Cd5HgZn2Te8 (P3m1) by PBEsol → elastic stiffness c13 28.28 GPa, elastic stiffness c33 78.66 GPa, elastic stiffness c44 12.59 GPa, VRH Poisson's ratio 0.342, polycrystalline longitudinal elastic wave velocity vl 3.212 km s⁻¹, transverse wave speed cT in a polycrystalline solid 1.575 km s⁻¹
BeCd2ZnS4 (R3m), +1.2% uniaxial strain along [11-20] by r2SCAN → static εr 10
BeMgO2 (Cm) by MS0 → harmonic mean of the directional hole effective masses 1.198 m0, mixing enthalpy with respect to P63mc BeO and P63mc MgO 158.2 meV/atom
AsS2Sc3 (P-3m1) by PBEsol (remark: without LO-TO splitting) → maximum zone-center phonon frequency (no LO-TO splitting) 318 1/cm
BaSe2SrTe2Ti (P21) by r2SCAN → formation energy per atom -1.7 eV/atom
InGa6N5As2 (R3m) by r2SCAN+D3(BJ) (remark: doubtful: it includes the strain energy of another functional's geometry) → formation energy per atom -0.3 eV/atom
GeSSe (P21/c) by LDA (remark: doubtful) → harmonic mean of the directional hole effective masses 0.564 m0
ErPt5 (P6/mmm) by PBEsol (remark: doubtful) → density of states N(E) averaged over approximately EF ± 0.2 eV 1.421 states/eV per atom
Br3F2NbRb2Se (Fmm2) by HSE06 → calculated smallest direct gap 2.751 eV, harmonic mean of the directional hole effective masses 1.365 m0
MnZnGe (P4/nmm) by HISS (remark: not the ground state) → magnetic moment 1.3 μB per atom
TiMnTe4 (P-3m1), at 2 GPa by HSE06 → calculated E_gap 0.0 eV
Al3GaInSb5 (Imm2) by r2SCAN+SOC → formation energy per atom -0.2 eV/atom
TiZn2Si (P4/mmm), +2% biaxial strain in the (001) plane by r2SCAN (remark: without LO-TO splitting) → maximum zone-center phonon frequency (no LO-TO splitting) 308 1/cm
Au4CaSrY2Zn4 (C2/m), (001) biaxial strain, ε = -1.2% by HISS → volume per atom 22 Å³/atom
alpha-gallium sesquioxide (R-3c) by HSE06 → volume per atom 10 Å³/atom [measured: Ga2O3 (C2/m): volume 10.44 Å³/atom (273 K, diffraction)]
CuInGe (F-43m) by r2SCAN → volume per atom 20 Å³/atom